DFT results

| Formula | Symmetry | Case | Method | Remark | Result | measured |
|---|---|---|---|---|---|---|
| CoAl | C2/m | no spin | LDA (VWN) | doubtful: it includes the strain energy of another functional's geometry | energy relative to the ferromagnetically initialized state -5.48 meV per Co atom | - |
| Hf2Zr3Se10 | R-3m | - | MACE-MPA-0 (machine-learned potential) | - | cell volume per atom 22.0 Å3/atom | - |
| AsS | P63/mmc | - | rev-vdW-DF2 | - | near-Fermi-level density of states (DOS, window half-width ≈ 0.2 eV) 0.475 states/eV per atom; Fermi-surface average of vF 8.617 10⁵ m/s; energy relative to the P21/c phase 354.5 meV per atom | - |
| Pb2Si2S4TeSe3 | - | freestanding sheet | PBE | doubtful | ionization potential (IP) 4.91 eV | - |
| CuNiSeTe | R3m | at 8 GPa | r2SCAN | - | near-Fermi-level density of states (DOS, window half-width ≈ 0.2 eV) 0.528 states/eV per atom; Fermi-surface average of vF 5.816 10⁵ m/s | - |
| MgAl2O4 spinel | Fd-3m | -1% biaxial strain in the (001) plane | PBEsol+D3 | - | theoretical direct band gap 5.280 eV | - |
| GeC7 | P-43m | - | PBE | - | cell volume per atom 7.2 Å3/atom | - |
| cesium peroxide | Immm | +3% [001] uniaxial strain, lateral dimensions fixed | HSE06@PBE | - | theoretical bandgap 3.39 eV | - |
| Ti3V2CN4 | R3m | at 9 GPa | PBEsol | - | theoretical bandgap 0.00 eV | - |
| hexagonal palladium silicide | - | - | WC | - | cell volume per atom 14.0 Å3/atom | volume 13.94 Å³/atom (diffraction) |
| ordered MgS0.5Se0.5 | P-4m2 | - | PBE | - | Hill shear modulus 17.88 GPa; E_VRH 47.97 GPa; single-crystal elastic constant C11 80.49 GPa; single-crystal elastic constant C12 27.51 GPa; single-crystal elastic constant C13 43.71 GPa | - |
| CoNiAl2 | P4/mmm | - | SevenNet-0 (machine-learned potential) | - | formation energy from the elements -0.65 eV/atom | - |
| MoW3S2Se6 | - | freestanding sheet, under an in-plane biaxial strain of +3% | HSE06@PBE | - | theoretical bandgap 1.62 eV | - |
| 2H-silver gallium oxide | P63/mmc | under biaxial strain of -1.2% in the (0001) plane | rSCAN | - | theoretical bandgap 0.97 eV | unstrained AgGaO2 (3-layer polytype, R-3m): band gap 2.5 eV (powder, diffuse reflectance) |
| TaNbCN | P4/mmm | ε_biax = +2.4% in the (001) plane, all other strains zero | PBE | - | near-Fermi-level density of states (DOS, window half-width ≈ 0.2 eV) 0.430 states/eV per atom; Fermi-surface average of vF 8.280 10⁵ m/s; E(ε) − E(0) 29.55 meV per atom; ⟨σ∥⟩ (tension positive) 17.25 GPa | - |
| Cs2KScI6 | Fm-3m | - | r2SCAN | - | cell volume per atom 48.0 Å3/atom | - |
| defect chalcopyrite zinc gallium selenide | I-4 | - | PBE+D3(BJ) | - | theoretical bandgap 1.50 eV | band gap 2.47 eV (powder, 295 K, diffuse reflectance) |
| stannous oxide | Pmn21 | - | rVV10 | - | theoretical bandgap 1.40 eV | SnO (P4/nmm): band gap 0.7 eV |
| Ti2Ta2Si3Ge | Pmm2 | - | r2SCAN | - | near-Fermi-level density of states (DOS, window half-width ≈ 0.2 eV) 0.459 states/eV per atom | - |
| LaY | R3m | external pressure of 4 GPa | PET-MAD-S 1.6 (machine-learned potential) | - | relative enthalpy ΔH vs. the P-6m2 polymorph 8.01 meV per atom | - |
| Si2C | P3m1 | - | LDA | - | near-Fermi-level density of states (DOS, window half-width ≈ 0.4 eV) 0.151 states/eV per atom | - |
| 1T-niobium diselenide | - | - | LDA | without LO-TO splitting | highest phonon wavenumber at q = 0 (without LO–TO splitting) 312 1/cm | - |
| HgCdSeTe | Pmm2 | - | PET-OMAD-S (machine-learned potential) | - | lowest zone-centre optic mode frequency (negative when imaginary) 19.98 1/cm | - |
| GeSn5 | I-4m2 | external pressure of 1 GPa | LDA | - | cell volume per atom 30.4 Å3/atom | - |